Mo3VS4Se4 (space group P3m1), biaxially strained by -0.5% in the (0001) plane by PBE+D3(BJ) → volume per atom 18.2 A^3/atom
zinc selenite (ZnSeO3) (space group Pbca), uniaxial strain ε = +0.75% along [100] by PET-OMat-S (machine-learned potential) → volume per atom 14.4 A^3/atom; vs expt.: unstrained ZnSeO3 (Pbca): volume = 13.40 Å³/atom (diffraction)
Ti3Co3Ge2Si (space group P-6), biaxially strained by -1.5% in the (10-10) plane by MACE-MPA-0 (machine-learned potential) → volume per atom 13.4 A^3/atom
FeIr (space group R-3m), biaxially strained by +3% in the (0001) plane by PBEsol → volume per atom 13.4 A^3/atom
CuZr (space group Cm), biaxially strained by +0.75% in the (001) plane by PBE → volume per atom 17.7 A^3/atom
SnSi2O6 (space group C2), uniaxial strain ε = -0.5% along [100] by MACE-MPA-0 (machine-learned potential) → volume per atom 14.9 A^3/atom
Hf3Zr3CN5 (space group Cm), uniaxial strain ε = +1% along [100] by PET-MAD-S 1.6 (machine-learned potential) → volume per atom 12.0 A^3/atom
Ba3Cd2Sb4 (space group C2/m), uniaxial strain ε = -1% along [010] by WC → volume per atom 33.8 A^3/atom; vs expt.: unstrained Ba3Cd2Sb4 (C2/m): volume = 34.31 Å³/atom (120 K, diffraction)
AlN (space group F-43m), +1% uniaxial strain along [001] by CHGNet 0.3.0+D3(BJ) (machine-learned potential) → volume per atom 10.5 A^3/atom; vs expt.: unstrained AlN (P63mc): volume = 10.43 Å³/atom (diffraction)
Sc5BN6 (space group P3m1) by PBEsol → volume per atom 12.9 A^3/atom
RbMnTiF7 (space group Cmcm) by PBE+U → volume per atom 14.6 A^3/atom
rubidium manganese bromide (RbMnBr3) (space group P6_3/mmc), NM calculation by PBE → volume per atom 28.7 A^3/atom; vs expt.: RbMnBr3 (P63/mmc): volume = 31.55 Å³/atom (diffraction)
SiPt (space group I-4m2) by MACE-MPA-0 (machine-learned potential) → volume per atom 15.6 A^3/atom; vs expt.: SiPt (Pnma): volume = 14.95 Å³/atom (diffraction)
Sr2PbZrO6 (space group Fm-3m), external pressure of 7.5 GPa by r2SCAN → volume per atom 14.0 A^3/atom
Ti2PdNiSi4 (space group Pm), external pressure of 3 GPa by PBEsol → volume per atom 13.6 A^3/atom
GaAlNP (space group P3m1) by PET-OMAD-S (machine-learned potential) → volume per atom 15.2 A^3/atom
Ag2HgSiTe4 (space group I-42m) by r²SCAN+D3(BJ) → volume per atom 31.0 A^3/atom
Y2O3 (space group P6/mmm), started as P321 by PBE → volume per atom 18.7 A^3/atom; vs expt.: Y2O3 (Ia-3): volume = 15.07 Å³/atom (298 K, diffraction)
CuZn5Te6 (space group P3m1) by PET-OMat-S (machine-learned potential) → volume per atom 28.9 A^3/atom
NiSiH6 (space group P4/mmm) by rev-vdW-DF2 → volume per atom 8.5 A^3/atom
CdSnO2 (space group P4/nmm), at 1 GPa by PET-OMat-S+D3(BJ) (machine-learned potential) → volume per atom 15.7 A^3/atom
Zn2Al5 (space group C2/m), biaxially strained by +3% in the (001) plane by r2SCAN → volume per atom 16.3 A^3/atom
Au5Sb (space group R32), biaxially strained by +0.8% in the (0001) plane by PET-OMat-S (machine-learned potential) → volume per atom 19.2 A^3/atom
niobium tetratelluride (NbTe4) (space group P4/mcc) by PET-OMAD-S (machine-learned potential) → volume per atom 28.7 A^3/atom; vs expt.: volume = 28.88 Å³/atom (diffraction)